Calculated properties

SrCaPCl (space group P4/mmm) was studied in WC, where its elastic constant C44 equals 22.93 GPa.
Within DFT-LDA, face-centered cubic Ru is found to have an elastic constant C44 of 284.5 GPa, a Poisson's ratio (Hill average) of 0.252, a longitudinal speed of sound in a polycrystal of 7.130 km/s, a transverse speed of sound in a polycrystal of 4.106 km/s and an elastic Debye temperature of 575.3 K. In the lab, Ru (A3, P63/mmc) shows a Debye temperature of 580 K. In the lab, Ru (P63/mmc) shows a longitudinal speed of sound of 6530 m/s and a transverse speed of sound of 3.93 km/s (single crystal, 295 K). In the lab, Ru (hcp, P63/mmc) shows a Poisson's ratio of 0.251.
Within rVV10, rhombohedral graphite (C) (space group R3̄m, #166) (relaxed from R3̄m polymorph 1) is found to have an elastic constant C44 of 4.03 GPa and a Poisson's ratio (Hill average) of 0.209. Experiment gives C (diamond, Fd-3m) a Poisson's ratio of 0.07 (CVD).
Within PET-MAD-S 1.6+D3(BJ) (machine-learned potential), Al₄TeSe₂S (space group P3m1, #156) is found to have an elastic constant C44 of 8.53 GPa and a Poisson's ratio (Hill average) of 0.250.
CdI2-type MgI2 (space group P-3m1) was studied in PET-OMat-S+D3(BJ) (machine-learned potential), where its elastic constant C44 equals 5.93 GPa and its Poisson's ratio (Hill average) equals 0.238.
Within DFT (PBE), Li₃Ge (space group Fm3̄m, #225) is found to have an elastic constant C44 of 42.96 GPa and a Poisson's ratio (Hill average) of 0.213.
Al₅PSb₄ (space group R3m, #160) was studied in PET-OMAD-S (machine-learned potential), where its elastic constant C44 equals 25.27 GPa.
Bi₂Te₃ (space group R3̄m, #166) was studied in revPBE+D3(BJ), where its elastic constant C44 equals 41.19 GPa and its Poisson's ratio (Hill average) equals 0.233. Measurements on it find a C44 of 27.38 GPa (single crystal, 300 K).
CsY₂CAs (space group P4mm, #99) was studied in PET-MAD-S 1.6 (machine-learned potential), where its elastic constant C44 equals 7.01 GPa.
Within PET-MAD-S 1.6 (machine-learned potential), SnPb3Ge4 (space group P3m1) is found to have an elastic constant C44 of 17.06 GPa.
VSiC₂ (space group P6₃mc, #186) was studied in PET-OMat-S (machine-learned potential), where its elastic constant C44 equals 52.38 GPa, its Poisson's ratio (Hill average) equals 0.310, its longitudinal speed of sound in a polycrystal equals 8.897 km/s, its transverse speed of sound in a polycrystal equals 4.666 km/s and its elastic Debye temperature equals 697.0 K.
Ag₆InSn (space group P4/mmm, #123) was studied in PET-OMat-S (machine-learned potential), where its elastic constant C44 equals 23.39 GPa.
Within MACE-MPA-0 (machine-learned potential), ScZnAlO₄ (space group R3m, #160) is found to have an elastic constant C44 of 58.72 GPa.
Within PET-OMAD-S (machine-learned potential), In₂GaBi₃ (space group P3m1, #156) is found to have an elastic constant C44 of 12.61 GPa.
Within PET-OMAD-S (machine-learned potential), Sn₂Pb₃Si₃ (space group R3m, #160) is found to have an elastic constant C44 of 15.99 GPa.
Within PET-OMat-S (machine-learned potential), TiNbAl2 (space group P4/mmm) is found to have an elastic constant C44 of 106.1 GPa, a Poisson's ratio (Hill average) of 0.300, a longitudinal speed of sound in a polycrystal of 6.421 km/s, a transverse speed of sound in a polycrystal of 3.433 km/s and an elastic Debye temperature of 447.5 K.
Ti₂Si₃C₅ (space group R3m, #160) was studied in PET-OMat-S (machine-learned potential), where its elastic constant C44 equals 51.74 GPa, its Poisson's ratio (Hill average) equals 0.294, its longitudinal speed of sound in a polycrystal equals 9.257 km/s, its transverse speed of sound in a polycrystal equals 5.002 km/s and its elastic Debye temperature equals 734.4 K.
Within PET-OMat-S (machine-learned potential), PtCoNi₂ (space group R3m, #160) is found to have an elastic constant C44 of 80.12 GPa, a Poisson's ratio (Hill average) of 0.296, a longitudinal speed of sound in a polycrystal of 5.178 km/s, a transverse speed of sound in a polycrystal of 2.788 km/s and an elastic Debye temperature of 401.1 K.
GeSi₂ (space group P3̄m1, #164) was studied in GFN1-xTB (tight binding), where its elastic constant C44 equals 36.51 GPa.
Within PET-OMat-S (machine-learned potential), Hf₂ZrCN₂ (space group I4/mmm, #139) is found to have an elastic constant C44 of 135.4 GPa, a Poisson's ratio (Hill average) of 0.232, a longitudinal speed of sound in a polycrystal of 6.367 km/s, a transverse speed of sound in a polycrystal of 3.763 km/s and an elastic Debye temperature of 540.2 K.
SiGe (space group P6̄m2, #187) was studied in MACE-MPA-0 (machine-learned potential), where its elastic constant C44 equals 40.81 GPa.
TaNbN₂ (space group P6̄m2, #187) was studied in PET-OMat-S (machine-learned potential), where its elastic constant C44 equals 154.4 GPa.
L12 NbIr₃ (under 7.5 GPa pressure) was studied in DFT (PBEsol), where its elastic constant C44 equals 289.6 GPa, its Poisson's ratio (Hill average) equals 0.243, its longitudinal speed of sound in a polycrystal equals 5.992 km/s, its transverse speed of sound in a polycrystal equals 3.491 km/s and its elastic Debye temperature equals 475.0 K.
Within MACE-MPA-0 (machine-learned potential), Cr₃FeO₆ (space group R3, #146) is found to have an elastic constant C44 of 86.68 GPa, a Poisson's ratio (Hill average) of 0.256, a longitudinal speed of sound in a polycrystal of 6.965 km/s, a transverse speed of sound in a polycrystal of 3.989 km/s and an elastic Debye temperature of 606.1 K.
Zr₆AlSiC₄ (space group P6̄m2, #187) was studied in MACE-MPA-0 (machine-learned potential), where its elastic constant C44 equals 121.3 GPa, its Poisson's ratio (Hill average) equals 0.230, its longitudinal speed of sound in a polycrystal equals 7.526 km/s, its transverse speed of sound in a polycrystal equals 4.457 km/s and its elastic Debye temperature equals 588.6 K.
Within SevenNet-0 (machine-learned potential), NiPtCo (space group P3m1, #156) (remark: not the ground state) is found to have an elastic constant C44 of 67.85 GPa, a highest zone-centre vibration of the computed cell of 288.7 cm⁻¹, a Poisson's ratio (Hill average) of 0.360, a longitudinal speed of sound in a polycrystal of 5.050 km/s, a transverse speed of sound in a polycrystal of 2.362 km/s and an elastic Debye temperature of 339.1 K.
Within PET-OMAD-S (machine-learned potential), BAl₃P₂As₂ (space group P3m1, #156) is found to have an elastic constant C44 of 37.39 GPa, a Poisson's ratio (Hill average) of 0.278, a Vickers hardness (empirical estimate) of 6.636 GPa, a longitudinal speed of sound in a polycrystal of 6.632 km/s, a transverse speed of sound in a polycrystal of 3.675 km/s and an elastic Debye temperature of 453.9 K.
BiRuO₃ (space group R3c, #161) was studied in MACE-MPA-0 (machine-learned potential), where its elastic constant C44 equals 48.16 GPa, its Poisson's ratio (Hill average) equals 0.366, its longitudinal speed of sound in a polycrystal equals 4.297 km/s, its transverse speed of sound in a polycrystal equals 1.976 km/s and its elastic Debye temperature equals 283.5 K.
Within SevenNet-l3i5 (machine-learned potential), MgGeN₂ (space group P3m1, #156) is found to have an elastic constant C44 of 53.61 GPa, a Poisson's ratio (Hill average) of 0.296, a longitudinal speed of sound in a polycrystal of 7.268 km/s, a transverse speed of sound in a polycrystal of 3.915 km/s and an elastic Debye temperature of 563.6 K.
InLiO (space group P4/mmm) was studied in SevenNet-0 (machine-learned potential), where its elastic constant C44 equals 18.57 GPa, its Poisson's ratio (Hill average) equals 0.298, its longitudinal speed of sound in a polycrystal equals 4.257 km/s, its transverse speed of sound in a polycrystal equals 2.284 km/s and its elastic Debye temperature equals 316.1 K.
Sn3ZrSe8 (space group P-3m1) was studied in MACE-MPA-0+D3(BJ) (machine-learned potential), where its elastic constant C44 equals 8.31 GPa and its Poisson's ratio (Hill average) equals 0.224.
Within r²SCAN+rVV10, W is found to have an elastic constant C44 of 155.8 GPa. Measurements on W (Im-3m) find a C44 of 151 GPa (bcc, single crystal, 298 K).